* AuGaSe<sub>2</sub> in P4<sub>2</sub>/m: PET-OMat-S (machine-learned potential) elastic constant C44 2.52 GPa, Poisson's ratio (Hill average) 0.256, longitudinal speed of sound in a polycrystal 1.513 km/s, transverse speed of sound in a polycrystal 0.867 km/s, elastic Debye temperature 87.95 K
* GaAl3B2Sb6 in P3m1: PET-OMAD-S (machine-learned potential) elastic constant C44 27.40 GPa, Poisson's ratio (Hill average) 0.281, Vickers hardness (empirical estimate) 4.645 GPa, longitudinal speed of sound in a polycrystal 4.492 km/s, transverse speed of sound in a polycrystal 2.482 km/s, elastic Debye temperature 281.5 K
* ZrAgZn<sub>2</sub> in Fm-3m: LDA elastic constant C44 64.56 GPa, Poisson's ratio (Hill average) 0.337, longitudinal speed of sound in a polycrystal 4.748 km/s, transverse speed of sound in a polycrystal 2.356 km/s, elastic Debye temperature 314.1 K
* Cu<sub>2</sub>HfP<sub>2</sub> in P-3m1: PET-OMAD-S (machine-learned potential) elastic constant C44 27.31 GPa, Poisson's ratio (Hill average) 0.352, longitudinal speed of sound in a polycrystal 4.925 km/s, transverse speed of sound in a polycrystal 2.353 km/s, elastic Debye temperature 320.4 K
* Y6MoO12 in R-3: PET-MAD-S 1.6 (machine-learned potential) elastic constant C44 77.28 GPa, Poisson's ratio (Hill average) 0.298, longitudinal speed of sound in a polycrystal 6.707 km/s, transverse speed of sound in a polycrystal 3.599 km/s, elastic Debye temperature 502.6 K
* TaZnAl<sub>2</sub> in I4/mmm: SevenNet-l3i5 (machine-learned potential) elastic constant C44 50.02 GPa, Poisson's ratio (Hill average) 0.370, longitudinal speed of sound in a polycrystal 4.802 km/s, transverse speed of sound in a polycrystal 2.183 km/s, elastic Debye temperature 293.0 K
* CoMgSb in F-43m: HSE06 elastic constant C44 44.93 GPa, Poisson's ratio (Hill average) 0.290, longitudinal speed of sound in a polycrystal 5.067 km/s, transverse speed of sound in a polycrystal 2.757 km/s, elastic Debye temperature 350.9 K
* Cs<sub>2</sub>HgPbSe<sub>4</sub> in I-4: PET-OMAD-S (machine-learned potential) elastic constant C44 3.27 GPa, Poisson's ratio (Hill average) 0.395, longitudinal speed of sound in a polycrystal 1.969 km/s, transverse speed of sound in a polycrystal 0.820 km/s, elastic Debye temperature 83.49 K
* ordered RbAgSe<sub>0.5</sub>Te<sub>0.5</sub> in P-6m2: PET-OMAD-S (machine-learned potential) elastic constant C44 12.21 GPa, Poisson's ratio (Hill average) 0.259, longitudinal speed of sound in a polycrystal 3.043 km/s, transverse speed of sound in a polycrystal 1.735 km/s, elastic Debye temperature 182.5 K
* Ca<sub>6</sub>TiS<sub>8</sub> in Fm-3m: PBEsol elastic constant C44 29.54 GPa, Poisson's ratio (Hill average) 0.233, longitudinal speed of sound in a polycrystal 6.308 km/s, transverse speed of sound in a polycrystal 3.721 km/s, elastic Debye temperature 432.3 K
* ordered Cd<sub>0.2</sub>Hg<sub>0.6</sub>Zn<sub>0.2</sub>Se in R3m: PBEsol elastic constant C44 14.24 GPa, Poisson's ratio (Hill average) 0.364, longitudinal speed of sound in a polycrystal 3.231 km/s, transverse speed of sound in a polycrystal 1.492 km/s, elastic Debye temperature 166.1 K
* CdAu<sub>2</sub>Al in P4/mmm: PET-OMat-S (machine-learned potential) elastic constant C44 18.88 GPa, Poisson's ratio (Hill average) 0.431
* beta-Bi<sub>2</sub>Pd: PET-OMAD-S (machine-learned potential) elastic constant C44 8.45 GPa, Poisson's ratio (Hill average) 0.381, longitudinal speed of sound in a polycrystal 2.482 km/s, transverse speed of sound in a polycrystal 1.090 km/s, elastic Debye temperature 127.0 K; vs lab value: Debye temperature 138 K (tetragonal beta phase, single crystal, calorimetric, relaxation calorimetry)
* Ti2ZnSn in I-4m2: PET-OMat-S (machine-learned potential) elastic constant C44 36.82 GPa, Poisson's ratio (Hill average) 0.327
* ordered ZnS<sub>0.2</sub>Se<sub>0.8</sub> in I-4m2: PET-MAD-S 1.6 (machine-learned potential) elastic constant C44 41.72 GPa, Poisson's ratio (Hill average) 0.291, longitudinal speed of sound in a polycrystal 4.536 km/s, transverse speed of sound in a polycrystal 2.464 km/s, elastic Debye temperature 291.7 K
* BeCd<sub>5</sub>Se<sub>2</sub>Te<sub>4</sub> in P3m1: PET-OMat-S (machine-learned potential) elastic constant C44 14.02 GPa, Poisson's ratio (Hill average) 0.332, longitudinal speed of sound in a polycrystal 3.323 km/s, transverse speed of sound in a polycrystal 1.668 km/s, elastic Debye temperature 175.8 K
* HfCoCuSi<sub>2</sub> in I-4m2: MACE-MPA-0 (machine-learned potential) elastic constant C44 86.94 GPa, Poisson's ratio (Hill average) 0.296, longitudinal speed of sound in a polycrystal 5.537 km/s, transverse speed of sound in a polycrystal 2.982 km/s, elastic Debye temperature 413.7 K
* Sr2Ca2Bi2S in I4/mmm: PET-MAD-S 1.6 (machine-learned potential) elastic constant C44 21.54 GPa, Poisson's ratio (Hill average) 0.196, longitudinal speed of sound in a polycrystal 3.801 km/s, transverse speed of sound in a polycrystal 2.338 km/s, elastic Debye temperature 236.1 K
* In<sub>2</sub>GaTe<sub>2</sub>Se in P-3m1: SevenNet-0 (machine-learned potential) elastic constant C44 21.50 GPa, Poisson's ratio (Hill average) 0.345, longitudinal speed of sound in a polycrystal 3.121 km/s, transverse speed of sound in a polycrystal 1.519 km/s, elastic Debye temperature 167.1 K
* RhIn<sub>2</sub> in P4/mmm: PET-OMat-S (machine-learned potential) elastic constant C44 30.07 GPa, Poisson's ratio (Hill average) 0.321, longitudinal speed of sound in a polycrystal 3.946 km/s, transverse speed of sound in a polycrystal 2.028 km/s, elastic Debye temperature 242.1 K
* Ba2Zn2AsSbF2 in P4mm: PET-MAD-S 1.6 (machine-learned potential) elastic constant C44 32.06 GPa, Poisson's ratio (Hill average) 0.268, longitudinal speed of sound in a polycrystal 3.780 km/s, transverse speed of sound in a polycrystal 2.129 km/s, elastic Debye temperature 248.8 K
* HgZn<sub>5</sub>S<sub>3</sub>Se<sub>3</sub> in P3m1: Stillinger-Weber (force field) elastic constant C44 30.57 GPa, Poisson's ratio (Hill average) 0.321, longitudinal speed of sound in a polycrystal 4.678 km/s, transverse speed of sound in a polycrystal 2.404 km/s, elastic Debye temperature 285.0 K
* In<sub>3</sub>B<sub>3</sub>As<sub>4</sub>Sb<sub>2</sub> in P3m1: PET-OMat-S (machine-learned potential) elastic constant C44 26.73 GPa, Poisson's ratio (Hill average) 0.334, Vickers hardness (empirical estimate) 3.387 GPa, longitudinal speed of sound in a polycrystal 4.005 km/s, transverse speed of sound in a polycrystal 2.000 km/s, elastic Debye temperature 235.9 K
* ordered HgGe<sub>0.5</sub>Si<sub>0.5</sub>As<sub>2</sub> in I-4: SOGGA elastic constant C44 40.50 GPa, Poisson's ratio (Hill average) 0.302, longitudinal speed of sound in a polycrystal 3.957 km/s, transverse speed of sound in a polycrystal 2.106 km/s, elastic Debye temperature 242.1 K